| Formula | Symmetry | System | experimental value | Method | Remark | Result |
|---|---|---|---|---|---|---|
| PdO2F5 | No. 1 | [001] axis strained uniaxially by +1.2% | - | r²SCAN+D3(BJ) | - | near-Fermi-level density of states (DOS, window half-width ≈ 0.2 eV) 0.691 states/eV per atom; strain energy Es 0.181 meV atom⁻¹; longitudinal stress in uniaxial tension (+) or compression (−) 0.363 GPa |
| Ba4AgAuO6 | No. 63 | under 20 GPa | - | sX-LDA | - | theoretical band gap 2.61 eV |
| LaScAl2O6 | No. 44 | - | - | DFT-PBEsol | without LO-TO splitting | highest phonon wavenumber at q = 0 (without LO–TO splitting) 748 cm-1 |
| Cs4Pb4I3Cl9 | No. 6 | ε_biax = +1% in the (100) plane | - | DFT-PBEsol | - | theoretical Eg^dir 2.582 eV |
| Pb2SnS3 | No. 71 | initially of Imm2 symmetry | - | DFT-PBEsol | - | incompressibility 60 GPa |
| Ca2PdCuP2 | No. 187 | ε_biax = -1% in the (0001) plane | - | DFT-r2SCAN | - | lattice constant a 3.994 angstrom; unit cell dimension c 8.240 angstrom; density 4.552 g/cm^3; avg. NN distance rNN 2.564 angstrom; minimum first-shell distance around P 2.306 angstrom; longest P–neighbour distance in the first coordination sphere 2.306 angstrom |
| CuNiSnSe4 | No. 74 | - | - | DFT-r2SCAN | - | density 6.253 g/cm^3; avg. NN distance rNN 2.450 angstrom; lattice constant a 7.475 angstrom; length of lattice vector b 7.571 angstrom; unit cell dimension c 10.45 angstrom; average distance from the Ni site to its 6 nearest neighbors 2.490 angstrom |
| SnO2 (tin(IV) oxide) | No. 61 | - | SnO2 (P42/mnm): volume 11.91 Å³/atom (diffraction) | vdW-DF3-opt1 | - | average volume per atom 12.8 Å³/atom |
| AuTlCl4 | No. 12 | cell parameters taken from AuTlBr4 | - | DFT (LDA) | doubtful | directional harmonic mean hole mass ⟨1/mh*⟩⁻¹ 2.093 m0 |
| Ta4SnC2Se | No. 187 | [1-100] axis strained uniaxially by -1.5% | - | DFT-r2SCAN | - | lattice constant a 3.305 angstrom; unit cell dimension c 12.75 angstrom; density 12.92 g/cm^3; avg. NN distance rNN 2.353 angstrom; minimum first-shell distance around C 2.187 angstrom; longest C–neighbour distance in the first coordination sphere 2.205 angstrom |
| YPO4 (yttrium(III) phosphate) | No. 141 | - | highest zone-centre phonon 1058 cm⁻¹ (Raman) | SevenNet-0 (machine-learned potential) | without LO-TO splitting | highest phonon wavenumber at q = 0 (without LO–TO splitting) 808 cm-1 |
| Gd2CN2O2 | No. 164 | ε_biax = +1.6% in the (0001) plane | - | DSH | - | magnetization M 2.00 μB per atom |
| Pd3Pt2Ni3 | No. 160 | under 16 GPa | - | MACE-MPA-0 (machine-learned potential) | - | average volume per atom 13.1 Å³/atom |
| BaTiS3 (barium titanium trisulfide) | No. 221 | - | BaTiS3 (quasi-1D hexagonal, P63cm): band gap 0.28 eV (optical absorption) | HISS | doubtful | theoretical band gap 0.62 eV |
| MoRu | No. 164 | - | - | DFT-r2SCAN | - | density 11.13 g/cm^3; avg. NN distance rNN 2.678 angstrom; lattice constant a 2.730 angstrom; unit cell dimension c 18.21 angstrom; average distance from the Mo site to its 12 nearest neighbors 2.805 angstrom |
| CuCdHgGaTe4 | No. 82 | - | - | WC | doubtful: it includes the strain energy of another functional's geometry | formation energy from the elements -0.24 eV atom⁻¹ |
| LiAgWO4 | No. 82 | - | - | DD-RSH-CAM | - | theoretical band gap 6.11 eV |
| Mg3Hg3S4Se2 | No. 156 | - | - | DFT-HSE06 | - | theoretical band gap 1.15 eV |
| CrTeBr | No. 160 | - | - | PBEsol+DMFT | - | maximum dynamically screened moment of a d shell in the paramagnetic state 3.581 μ_B; largest equal-time local magnetic moment of any d shell 3.764 μ_B |
| Pb4SSe2Te | No. 121 | - | - | DFT-r2SCAN | - | average electron effective mass 0.46 m0 |
| Sc3InAl2N6 | No. 38 | [010] axis strained uniaxially by +1.2% | - | DFT-PBEsol | - | theoretical band gap 0.63 eV |
| NiCoSn4 | No. 97 | - | - | PET-OMat-S (machine-learned potential) | - | average volume per atom 18.9 Å³/atom |
| C6H6Se4 | No. 4 | under 2 GPa | - | HSE06+D3 | - | lattice constant a 6.199 angstrom; length of lattice vector b 9.229 angstrom; unit cell dimension c 7.165 angstrom; density 3.242 g/cm^3; avg. NN distance rNN 1.333 angstrom; minimum first-shell distance around H 1.083 angstrom |
| PtMoSe4 | C2/m | - | - | r²SCAN+rVV10 | - | near-Fermi-level density of states (DOS, window half-width ≈ 0.2 eV) 0.511 states/eV per atom |
| C7H8N4Te | No. 4 | ε_biax = -2% in the (010) plane | - | HSE06+D3 | - | theoretical band gap 2.40 eV |
| Hf2Sn3S2Se8 | P3m1 | - | - | HSE06+D3 | - | average volume per atom 25.6 Å³/atom |
| Mg2Fe3In | No. 166 | - | - | DFT-PBEsol | - | incompressibility 96 GPa |
| CsNa2VO4 | No. 121 | - | - | DFT (LDA) | doubtful: it includes the strain energy of another functional's geometry | formation energy from the elements -2.38 eV atom⁻¹ |
| FeAuSb4 | P2/m | +3% biaxial strain in the (001) plane | - | v2-sregTM | - | theoretical band gap 0.00 eV |
| CuHgAlTe3 | No. 8 | - | - | DFT-r2SCAN | - | average electron effective mass 0.08 m0 |
| Mn2Fe3GaS8 | R-3m | - | - | HISS | doubtful | average volume per atom 17.6 Å³/atom |
| ZrTi2Pd5 | No. 139 | - | - | PET-OMAD-S (machine-learned potential) | - | maximum phonon frequency at Γ (simulation cell) 232.4 cm-1; E − E(Imm2 ordering) 10.41 meV atom⁻¹ |